{"compound": "orthorhombic Sr2Si", "method": "DFT-PBE", "calculated energy band gap [eV]": 0.35}
{"compound": "Cd2SeSO8", "space_group": "Pm", "method": "SCAN", "calculated energy band gap [eV]": 2.68}
{"compound": "KLuS2", "space_group": "R-3m", "system": "(11-20) surface, 6.0 Å film", "expt.": "KLuS2 (R-3m): optical gap 4.03 eV (at room temperature, by photoluminescence excitation, on Eu-doped single-crystalline platelets)", "method": "HSE06@PBE", "calculated energy band gap [eV]": 3.05}
{"compound": "GeSiCSn", "space_group": "R3m", "system": "(11-20) face, thickness t = 7.4 Å", "method": "WC", "remark": "doubtful: the gap is so narrow that the bands may be crossed or inverted", "calculated energy band gap [eV]": 0.12}
{"compound": "cubic ZrN", "system": "(001) face, thickness t = 9.2 Å", "expt.": "bulk ZrN (Fm-3m): band gap 0 eV (a metal, no gap)", "method": "DFT (LDA)", "calculated energy band gap [eV]": 0.00}
{"compound": "AlGaN2", "space_group": "Pmn21", "method": "DFT-PBE", "calculated energy band gap [eV]": 2.74}
{"compound": "Al4AsPSb2", "space_group": "Pm", "method": "DFT-PBE", "calculated energy band gap [eV]": 0.42}
{"compound": "IrPd", "space_group": "P4/mmm", "system": "(110) face, thickness t = 3.9 Å", "method": "DFT-PBE", "calculated energy band gap [eV]": 0.00}
{"compound": "body-centered cubic Mo", "system": "(110) face, thickness t = 11.2 Å", "expt.": "bulk Mo (Im-3m): band gap 0 eV (a metal, no gap)", "method": "PW91", "calculated energy band gap [eV]": 0.00}
{"compound": "SnSe2", "system": "sheet", "method": "HSEsol", "calculated energy band gap [eV]": 1.42}
{"compound": "Sn3SiGeC3", "space_group": "P3m1", "method": "SCAN", "calculated energy band gap [eV]": 0.00}
{"compound": "In6TeSe2S3", "space_group": "Cm", "method": "PBE+D4", "calculated energy band gap [eV]": 0.39}
{"compound": "ZrTaC2", "space_group": "P4/mmm", "system": "(110) face, thickness t = 9.1 Å", "method": "DFT-PBE", "calculated energy band gap [eV]": 0.00}
{"compound": "AgCuO", "space_group": "P4_322", "system": "(100) face, thickness t = 4.4 Å", "method": "DFT-PBEsol", "calculated energy band gap [eV]": 0.24}
{"compound": "4H-SiC", "space_group": "P63mc", "system": "(10-10) surface, 8.0 Å film, hydrogen-capped", "expt.": "bulk SiC (4H, P63mc): band gap 3.26 eV (below 5 K)", "method": "HSE06@PBE", "calculated energy band gap [eV]": 3.77}
{"compound": "ScTaO4", "space_group": "I-4m2", "method": "PBE0", "calculated energy band gap [eV]": 4.99}
{"compound": "cubic BAs", "space_group": "F-43m", "expt.": "band gap 1.82 eV (zincblende)", "method": "PBE0@PBE", "calculated energy band gap [eV]": 2.47}
{"compound": "Pt4Pd2Si3", "space_group": "Amm2", "method": "AM05", "calculated energy band gap [eV]": 0.00}
{"compound": "SnGe2", "space_group": "P-3m1", "system": "(10-11) face, 3.5 Å thick hydrogen-passivated film", "method": "DFT-PBE", "calculated energy band gap [eV]": 0.00}
{"compound": "rutile GeO2", "space_group": "P4_2/mnm", "system": "(100) face, thickness t = 6.6 Å", "expt.": "bulk GeO2 (rutile, P42/mnm): band gap 4.68 eV (10 K, optical absorption)", "method": "DFT-r2SCAN", "calculated energy band gap [eV]": 3.02}
{"compound": "TiAgAl2", "space_group": "P4/mmm", "system": "(110) face, thickness t = 6.1 Å", "method": "DFT-PBEsol", "calculated energy band gap [eV]": 0.00}
{"compound": "Sc3GaN4", "space_group": "Pm-3m", "method": "PBE0", "calculated energy band gap [eV]": 1.13}
{"compound": "WMo2S2Se4", "space_group": "Cm", "system": "sheet, thickness of 2 layers", "method": "HSE06@PBE", "calculated energy band gap [eV]": 1.72}
{"compound": "pyrite-type PtBi2", "space_group": "Pa-3", "expt.": "band gap 0 eV (a metal, no gap)", "method": "SCAN", "calculated energy band gap [eV]": 0.00}
{"compound": "HfTe2", "space_group": "P6_3mc", "system": "sheet, thickness of 2 layers", "method": "vdW-DF-C09", "calculated energy band gap [eV]": 0.00}
{"compound": "TaWN2", "space_group": "P3m1", "system": "(11-20) surface, 6.1 Å film", "method": "DFT-PBE", "calculated energy band gap [eV]": 0.00}
{"compound": "Pt2SSe3", "space_group": "Pm", "system": "sheet, thickness of 2 layers", "method": "rev-vdW-DF2", "calculated energy band gap [eV]": 0.34}
{"compound": "Sn2TiSiO8", "space_group": "Pm", "method": "DFT-HSE06", "calculated energy band gap [eV]": 3.11}
{"compound": "Hf3SiO8", "space_group": "Immm", "method": "DFT-r2SCAN", "calculated energy band gap [eV]": 3.35}
{"compound": "InN", "space_group": "F-43m", "system": "(110) surface, 10.6 Å film", "expt.": "bulk InN (zincblende, F-43m): band gap 0.61 eV (direct)", "method": "WC", "calculated energy band gap [eV]": 0.44}
{"compound": "TiSn2O6", "space_group": "C2", "method": "DFT-PBE", "calculated energy band gap [eV]": 2.91}
{"compound": "Li2Ga2Se3S", "space_group": "Cm", "system": "(010) face, thickness t = 9.8 Å", "method": "PBE+D3", "calculated energy band gap [eV]": 1.05}